With rVV10, we obtain for B2 YRh a cell volume per atom of 20.6 Å³ per atom. In experiments on it, the volume is 19.77 Å³/atom (diffraction).
Calculations on Ruddlesden–Popper Sr3Ti2O7 [I4/mmm] with rVV10 yield a cell volume per atom of 13.3 Å³ per atom. In experiments on Sr3Ti2O7 (I4/mmm), the volume is 12.92 Å³/atom (diffraction).
Calculations on Zr2InC MAX phase [P63/mmc] with r2SCAN+D3 yield a G (polycrystalline average) of 91.8 GPa, an E_iso of 223 GPa, a Poisson's ratio of a randomly oriented polycrystal of 0.216, an elastic constant C11 of 271 GPa, an elastic constant C12 of 68.0 GPa and an elastic constant C13 of 65.5 GPa.
With r2SCAN+rVV10, we obtain for Na3Sn2ClF6 [R-3c, rhombohedral] a cell parameter a of 5.672 Å and a unit cell dimension c of 42.277 Å. Experimentally, it has a = 5.741, c = 43.503 Å (296 K, X-ray diffraction).
Calculations on FeGe2 [I4/mcm] with HSEsol (remark: in its own antiferromagnetic order) yield a magnetic moment per atom of 0.00 μ_B/atom.
With revPBE+D3, we obtain for Ni2TiIn [Fm-3m] a magnetic moment per atom of 0.00 μ_B/atom.
With revPBE+D3, we obtain for Nb3Au [Pm-3n] a formation energy from the elements of -0.11 eV atom⁻¹.
With PBE+D3, we obtain for thallium lead triiodide [Cmcm, orthorhombic] (remark: D3 may have made this false) a cell parameter a of 4.655 Å, a b of 15.072 Å and a unit cell dimension c of 12.056 Å. In experiments on it, a = 4.625, b = 14.885, c = 11.857 Å (diffraction, on the paper's own axes).